| Crystal | Symmetry | Method | Remark | Formation energy [eV per atom] | expt. |
|---|---|---|---|---|---|
| intermetallic VAg | P4/nmm | PET-OMat-S (machine-learned potential) | - | 0.23 | - |
| AgInSe₂O₈ | C2/m | GGA-PBEsol | - | -0.82 | - |
| cesium silver chloride Cs₂AgCl | Cmcm | r2SCAN meta-GGA | - | -1.09 | - |
| K2UO4 | I4/mmm | r²SCAN+D3(BJ) | - | -2.87 | formation enthalpy -1921 kJ/mol (298.15 K, National Bureau of Standards evaluation of thermochemical measurements) |
| gallium aluminum oxide GaAlO₃ | P2₁/m | r2SCAN meta-GGA | - | -2.62 | - |
| intermetallic HfRuIrIn | F4̄3m | RPA@r²SCAN | - | -0.68 | - |
| ordered Mg₀.₂₅Zn₀.₇₅Se₀.₇₅Te₀.₂₅ | Pmm2 | rMS-RPBEl | - | -0.71 | - |
| BeMgCd₂TeSe₃ | Cm | r²SCAN-L | - | -0.80 | - |
| scandium palladium gallium germanide Sc₃PdGa₃Ge₂ | P6̄2m | DFT-LDA | - | -0.81 | - |
| GaSbTe₃ | P2₁/m | r²SCAN+rVV10 | doubtful: it includes the strain energy of another functional's geometry | -0.15 | - |
| MgSc3Pd2 | P4/mmm | HSE06 hybrid DFT | - | -0.73 | - |
| HfNi6Sn | P4/mmm | HSE06 hybrid DFT | - | -0.33 | - |
| ZnCdOS | Cc | HSE06 hybrid DFT | - | -1.03 | - |
| α-ThSi2-type LaGe₂ | I4₁/amd | DFT-LDA | - | -0.70 | - |
| ordered AlP₀.₂₅As₀.₂₅Sb₀.₅ | R3m | HSE06 hybrid DFT | - | -0.42 | - |
| Sb₃GaN₂As₂ | Cmm2 | N12 | - | 0.41 | - |
| HfGe | Fm-3m | r2SCAN meta-GGA | - | -0.69 | - |
| intermetallic ZrNb₄ | C2/m | HSE06 hybrid DFT | - | 0.08 | - |
| intermetallic AuSn₂ | Fm3̄m | OFR2 | - | -0.07 | AuSn2 (Pbca): formation enthalpy -42.5 kJ/mol (by solution calorimetry) |
| lithium magnesium aluminum oxide LiMgAlO₃ | Imm2 | GGA-PBEsol | - | -2.79 | - |
| intermetallic MoV₄ | I4/m | MACE-MPA-0 (machine-learned potential) | - | -0.06 | - |
| magnesium mercury oxide Mg₂HgO₃ | P4/nmm | WC | doubtful: it includes the strain energy of another functional's geometry | -1.98 | - |
| titanium vanadium carbide TiV₃C₄ | Pmm2 | r2SCAN meta-GGA | - | -0.14 | - |
| intermetallic WMoIrCo | Pmmm | DFT-LDA | - | -0.17 | - |
| KZrF5 | Immm | r²SCAN+D3(BJ)-ATM | - | -3.77 | - |
| YAu2Sn | I4/mmm | AM05 | - | -0.71 | - |
| ordered Y₃Zn₂Al₀.₅Ga₀.₅ | C2/m | r²SCAN+SOC | doubtful: it includes the strain energy of another functional's geometry | -0.47 | - |
| Li₂CrOF₅ | Cm | GGA-PBEsol | - | -2.56 | - |
| WPtS₃Se | Cm | r²SCAN+rVV10 | - | -0.39 | - |
| TaRu2Cu | I-4m2 | r²SCAN+rVV10 | - | -0.05 | - |
| hexagonal BaBr₂ | P6̄2m | DFT-LDA | doubtful: it includes the strain energy of another functional's geometry | -2.55 | BaBr2 (Pnma): formation enthalpy -757.2 kJ/mol (quoted from a thermochemical compilation) |
| Rh₂SbAsSe₂ | P2₁ | SevenNet-l3i5+D3(BJ) (machine-learned potential) | - | -0.61 | - |